Cs2PbO3 in Cmc21 by PBE → volume 24 Å³ per atom
LaAg3F12 in R-3 by r²SCAN → volume 14 Å³ per atom
In2Ti3TeO12 in Cmm2 by r²SCAN → volume 11 Å³ per atom
Cs2SiP2 in Ibam by r²SCAN → volume 33 Å³ per atom [expt.: volume = 32.66 Å³/atom (diffraction)]
NaNi2GeO6 in Cmcm by r2SCAN+rVV10 → volume 12 Å³ per atom
BaSiO2S in P212121 by r2SCAN+rVV10 → volume 20 Å³ per atom
Cs2MoO2S2 in C2/c by r2SCAN+rVV10 → volume 28 Å³ per atom
KPbVO4 in P21, no spin by r²SCAN → volume 18 Å³ per atom